- Ba$_2$KRbP$_2$ [P$\bar{4}$m2], 1/1 superlattice: PET-OMat-S (machine-learned potential) arithmetic mean of the Voigt and Reuss shear moduli 8.08 GPa, VRH-averaged elastic modulus E 21.75 GPa, Poisson's ratio (Voigt–Reuss–Hill average) 0.346, longitudinal acoustic velocity (polycrystalline average) 3.235 km s⁻¹, transverse wave speed c$_T$ in a polycrystalline solid 1.570 km s⁻¹, Debye temperature Θ$_D$ from the average sound velocity 155.0 K
- Sn$_2$Co$_2$Cu$_2$AuAg [Pmmm], 1/1 superlattice: SevenNet-0 (machine-learned potential) arithmetic mean of the Voigt and Reuss shear moduli 23.94 GPa, VRH-averaged elastic modulus E 67.32 GPa, Poisson's ratio (Voigt–Reuss–Hill average) 0.406, longitudinal acoustic velocity (polycrystalline average) 3.788 km s⁻¹, transverse wave speed c$_T$ in a polycrystalline solid 1.508 km s⁻¹, Debye temperature Θ$_D$ from the average sound velocity 203.9 K
- Cu$_2$O$_3$ [Fdd2]: MACE-MPA-0+D3(BJ) (machine-learned potential) arithmetic mean of the Voigt and Reuss shear moduli 43.60 GPa, VRH-averaged elastic modulus E 115.5 GPa, highest Γ-point phonon frequency of the simulation cell 544.9 1/cm, Poisson's ratio (Voigt–Reuss–Hill average) 0.324, longitudinal acoustic velocity (polycrystalline average) 5.419 km s⁻¹, transverse wave speed c$_T$ in a polycrystalline solid 2.765 km s⁻¹
- Ni$_2$Cu$_2$RhTi [Imm2], 1/1 superlattice: r2SCAN arithmetic mean of the Voigt and Reuss shear moduli 88.48 GPa, VRH-averaged elastic modulus E 232.1 GPa, Poisson's ratio (Voigt–Reuss–Hill average) 0.311, longitudinal acoustic velocity (polycrystalline average) 5.985 km s⁻¹, transverse wave speed c$_T$ in a polycrystalline solid 3.131 km s⁻¹, Debye temperature Θ$_D$ from the average sound velocity 454.0 K
- Ag$_3$Cu$_3$Ba$_4$ [P2$_1$/m], 2/2 superlattice: PET-OMat-S (machine-learned potential) arithmetic mean of the Voigt and Reuss shear moduli 11.46 GPa, VRH-averaged elastic modulus E 29.84 GPa, Poisson's ratio (Voigt–Reuss–Hill average) 0.302, longitudinal acoustic velocity (polycrystalline average) 2.710 km s⁻¹, transverse wave speed c$_T$ in a polycrystalline solid 1.444 km s⁻¹, Debye temperature Θ$_D$ from the average sound velocity 151.1 K
- Ni2ZrTi [C2/m], 2 + 2 superlattice: PET-OMat-S (machine-learned potential) arithmetic mean of the Voigt and Reuss shear moduli 36.52 GPa, VRH-averaged elastic modulus E 100.8 GPa, Poisson's ratio (Voigt–Reuss–Hill average) 0.381, longitudinal acoustic velocity (polycrystalline average) 5.216 km s⁻¹, transverse wave speed c$_T$ in a polycrystalline solid 2.290 km s⁻¹, Debye temperature Θ$_D$ from the average sound velocity 310.1 K
- TiCu$_4$GeS$_6$ [Cm]: PET-MAD-S 1.6 (machine-learned potential) arithmetic mean of the Voigt and Reuss shear moduli 24.15 GPa, VRH-averaged elastic modulus E 65.76 GPa, highest Γ-point phonon frequency of the simulation cell 416.7 1/cm, Poisson's ratio (Voigt–Reuss–Hill average) 0.361, longitudinal acoustic velocity (polycrystalline average) 5.109 km s⁻¹, transverse wave speed c$_T$ in a polycrystalline solid 2.379 km s⁻¹
- Co$_4$Mn$_2$SiGe [P4/mmm], 1/1 superlattice: MACE-MPA-0 (machine-learned potential) arithmetic mean of the Voigt and Reuss shear moduli 94.86 GPa, VRH-averaged elastic modulus E 244.8 GPa, Poisson's ratio (Voigt–Reuss–Hill average) 0.290, longitudinal acoustic velocity (polycrystalline average) 6.285 km s⁻¹, transverse wave speed c$_T$ in a polycrystalline solid 3.417 km s⁻¹, Debye temperature Θ$_D$ from the average sound velocity 504.2 K
- wurtzite HgTe [P63mc]: PET-OMat-S+D3(BJ) (machine-learned potential) arithmetic mean of the Voigt and Reuss shear moduli 12.98 GPa, VRH-averaged elastic modulus E 35.23 GPa, elastic constant C$_{11}$ 59.30 GPa, elastic constant C$_{12}$ 35.74 GPa, elastic constant C$_{13}$ 27.05 GPa, elastic constant C$_{33}$ 70.58 GPa; vs measured: HgTe (F-43m): shear modulus 14.7 GPa, Young's modulus 39.4 GPa (290 K, Hill average from single-crystal stiffnesses)
- Hg$_2$CuLa [Cmcm]: PET-MAD-S 1.6 (machine-learned potential) arithmetic mean of the Voigt and Reuss shear moduli 12.90 GPa, VRH-averaged elastic modulus E 36.28 GPa, highest Γ-point phonon frequency of the simulation cell 131.1 1/cm, Poisson's ratio (Voigt–Reuss–Hill average) 0.407, longitudinal acoustic velocity (polycrystalline average) 2.770 km s⁻¹, transverse wave speed c$_T$ in a polycrystalline solid 1.099 km s⁻¹
- Cu$_2$TlScO$_4$ [P$\bar{6}$m2], 2/2 superlattice: MACE-MPA-0 (machine-learned potential) arithmetic mean of the Voigt and Reuss shear moduli 27.45 GPa, VRH-averaged elastic modulus E 76.25 GPa, Poisson's ratio (Voigt–Reuss–Hill average) 0.389
- MoCrB [P4/nbm], 2/2 superlattice: MACE-MPA-0 (machine-learned potential) arithmetic mean of the Voigt and Reuss shear moduli 140.9 GPa, VRH-averaged elastic modulus E 363.1 GPa, Poisson's ratio (Voigt–Reuss–Hill average) 0.288, longitudinal acoustic velocity (polycrystalline average) 7.592 km s⁻¹, transverse wave speed c$_T$ in a polycrystalline solid 4.140 km s⁻¹, Debye temperature Θ$_D$ from the average sound velocity 624.1 K
- LaCaTe$_2$ [P4/mmm]: PET-OMAD-S (machine-learned potential) arithmetic mean of the Voigt and Reuss shear moduli 21.94 GPa, VRH-averaged elastic modulus E 57.28 GPa, elastic constant C$_{11}$ 81.04 GPa, elastic constant C$_{12}$ 58.20 GPa, elastic constant C$_{13}$ 11.06 GPa, elastic constant C$_{33}$ 118.9 GPa
- VNbAl$_2$O$_8$ [Pmma], 2/2 superlattice: PET-MAD-S 1.6 (machine-learned potential) arithmetic mean of the Voigt and Reuss shear moduli 58.74 GPa, VRH-averaged elastic modulus E 159.9 GPa, Poisson's ratio (Voigt–Reuss–Hill average) 0.361, longitudinal acoustic velocity (polycrystalline average) 8.324 km s⁻¹, transverse wave speed c$_T$ in a polycrystalline solid 3.879 km s⁻¹, Debye temperature Θ$_D$ from the average sound velocity 575.3 K
- Cd$_2$Zn$_2$S$_2$SeTe [C2], 1/1 superlattice: SevenNet-0 (machine-learned potential) arithmetic mean of the Voigt and Reuss shear moduli 15.06 GPa, VRH-averaged elastic modulus E 41.02 GPa, highest Γ-point phonon frequency of the simulation cell 243.2 1/cm, Poisson's ratio (Voigt–Reuss–Hill average) 0.362, longitudinal acoustic velocity (polycrystalline average) 3.742 km s⁻¹, transverse wave speed c$_T$ in a polycrystalline solid 1.740 km s⁻¹
- Pd$_3$Ni$_3$Co$_2$Fe$_2$ [Pm], 1/1 superlattice: SevenNet-l3i5 (machine-learned potential) arithmetic mean of the Voigt and Reuss shear moduli 55.00 GPa, VRH-averaged elastic modulus E 146.8 GPa, Poisson's ratio (Voigt–Reuss–Hill average) 0.335, longitudinal acoustic velocity (polycrystalline average) 4.805 km s⁻¹, transverse wave speed c$_T$ in a polycrystalline solid 2.396 km s⁻¹, Debye temperature Θ$_D$ from the average sound velocity 344.3 K